Simulation summary

perovskite KNiF3 (space group Pm-3m) was studied in revTPSS, where its spin moment of Ni equals 1.61 μB. Experiment gives KNiF3 (Pm-3m) an ordered moment of 2.2 μB (cubic, for Ni, 4.2 K).

MgNi3C (space group Pm-3m) was studied in HSE06, where its spin moment of Ni equals 0.25 μB.

Heusler Ni2TiGa was studied in vdW-DF3-opt2, where its spin moment of Ni equals 0.00 μB and its spin moment of Ti equals 0.00 μB.

Ba3NiTa2O9 (space group P-3m1) was studied in B3LYP, where its spin moment of Ni equals 1.73 μB.

Within PBE+D3, α-NiS (space group P63/mmc) (remark: D3 may have made this false) is found to have a spin moment of Ni of 0.00 μB. As measured, it has an ordered moment of 1.7 μB (NiAs type, for Ni, low-temperature phase, approximate).

Li3NiCoMnO6 (space group C2) was studied in r2SCAN+U, where its spin moment of Ni equals 1.67 μB and its spin moment of Mn equals 2.66 μB.

Within r2SCAN-L, L21-Ni2TiAl is found to have a spin moment of Ni of 0.00 μB.

columbite NiNb2O6 was studied in HSE06+D3 (remark: D3 may have made this false), where its spin moment of Ni equals 1.71 μB.

Within PBE, monoclinic NiWO4 is found to have a spin moment of Ni of 1.50 μB. Measurements on it find an ordered moment of 2.25 μB (single crystal, for Ni, single-crystal neutron diffraction).

CdCl2-type NiI2 (space group R-3m) was studied in r2SCAN+D3, where its spin moment of Ni equals 1.41 μB. Experiment gives it an ordered moment of 1.6 μB (for Ni, 4.2 K, neutron diffraction).

L21 Ni2HfAl was studied in LAK, where its spin moment of Ni equals 0.55 μB.

Within rev-vdW-DF2, NiPS3 (space group C2/m) is found to have a spin moment of Ni of 1.08 μB. Measurements on it find an ordered moment of 1.05 μB (monoclinic layered honeycomb, for Ni, quoted from earlier experiment).

inverse spinel NiFe2O4 (space group Imma) was studied in HSE06, where its spin moment of Ni equals 1.67 μB and its spin moment of Fe equals 4.00 μB. In experiments on NiFe2O4 (inverse spinel, Fd-3m), the ordered moment is 2.22 μB (for Ni, neutron diffraction) and the ordered moment is 4.86 μB (for Fe, tetrahedral A site, neutron diffraction).

Within optB88-vdW, PrNi5 (space group P6/mmm) (remark: 4f moments left out) is found to have a spin moment of Ni of 0.35 μB.

Within r2SCAN0, rutile NiF2 is found to have a spin moment of Ni of 1.78 μB. Experiment gives it an ordered moment of 2 μB (rutile, for Ni).

cubic NiO was studied in optB88-vdW, where its spin moment of Ni equals 1.35 μB. Experiment gives it an ordered moment of 1.81 μB (single crystal, for Ni, spin moment gS, neutron diffraction).

Ni2Mo3O8 (space group P63mc) was studied in optB88-vdW, where its spin moment of Ni equals 1.51 μB. Measurements on it find an ordered moment of 1.47 μB (hexagonal, polar honeycomb M2Mo3O8 type, single crystal, for Ni, 2 K, single-crystal neutron diffraction).

Within rev-vdW-DF2, CuAl2-type Zr2Ni is found to have a spin moment of Ni of 0.00 μB.

Within B3LYP, BaNiF4 (space group Cmc21) is found to have a spin moment of Ni of 1.73 μB. In the lab, it shows an ordered moment of 2 μB (for Ni, approximate; moments along b axis).

Within r2SCAN+rVV10, NiCr2O4 (space group Fd-3m) is found to have a spin moment of Ni of 1.57 μB and a spin moment of Cr of 2.36 μB. Experimentally, NiCr2O4 (Fddd) has an ordered moment of 1.83 μB (for Ni, 2 K, neutron powder diffraction) and an ordered moment of 1.49 μB (for Cr, 2 K, neutron powder diffraction).

trirutile NiTa2O6 was studied in r2SCAN+U, where its spin moment of Ni equals 1.71 μB. Experiment gives it an ordered moment of 1.93 μB (tri-rutile, for Ni, 2 K, neutron powder diffraction).

Within BLYP, gaspéite (NiCO3) is found to have a spin moment of Ni of 1.55 μB. Experiment gives NiCO3 (R-3c) an ordered moment of 1.9 μB (for Ni, at 4.5 K, by neutron diffraction, on a powder).

Within r2SCAN+rVV10, Ni3V2O8 (space group Cmce) is found to have a spin moment of Ni of 1.60 μB. In experiments on it, the ordered moment is 2.28 μB (single crystal, for Ni, 0.1 K, single-crystal neutron diffraction).

ilmenite-type NiTiO3 was studied in MS2, where its spin moment of Ni equals 1.61 μB. As measured, it has an ordered moment of 2.25 μB (ilmenite, for Ni).